We ran PBEsol on rhombohedral Pb2NaKBr6 (space group R3) (+2.4% [1-100] uniaxial strain, lateral dimensions fixed) and found that its εs is 18.0. We ran LDA on tetragonal RbKH2F4 (space group I422) and found that its εs is 5.9. We ran PBEsol on monoclinic InBi2TeSe3Cl (space group Cm) (remark: doubtful) and found that its εs is 53.8. We ran r2SCAN on rhombohedral YCsTeSe (space group R3m) (same cell size and shape as CsAcTeSe) and found that its εs is 18.3. When GaVO4 (space group Cmcm) is calculated with r2SCAN, the εs is 10.4. We ran r2SCAN on monoclinic ordered ZnS0.5Te0.5 (space group C2) and found that its εs is 10.0. When trigonal Ta2Na2SeS3 (space group P3m1) is calculated with PBEsol, the εs is 12.8. When cubic RhAgCaH6 (space group F-43m) (uniaxially strained by -0.75% along [001]) is calculated with r2SCAN, the εs is 10.6. We ran r2SCAN on BeTe (space group F-43m) (+4.5% shear strain between [110] and [001]) and found that its εs is 8.2. When HfZr2PbO8 (space group I-42m) (at 7.5 GPa) is calculated with PBEsol, the εs is 45.1. We ran r²SCAN+D4 on CsCaP (space group P4/nmm) (+1% biaxial strain in the (001) plane, other dimensions held) and found that its εs is 11.8. When rhombohedral ordered Ga0.4Al0.6P (space group R3m) (P = 4 GPa) is calculated with r2SCAN, the εs is 10.0. When orthorhombic BiAuKRb (space group Ama2) is calculated with r2SCAN (remark: doubtful), the εs is 13.2. We ran PBEsol on rhombohedral ordered Cs0.5Rb0.5Br (space group R-3m) and found that its εs is 5.6. We ran r2SCAN on triclinic AlGaMgSeS2Te (space group P1) ((001) biaxial strain, ε = -0.8%) and found that its εs is 8.2. We ran r²SCAN+D3(BJ) on orthorhombic MgCa3O4 (space group Cmmm) (uniaxially strained by -1.6% along [001]) and found that its εs is 16.0. Experiment gives MgCa3O4 (alloy, Fm-3m) a static permittivity of 10 (film, 15 nm, capacitance-voltage).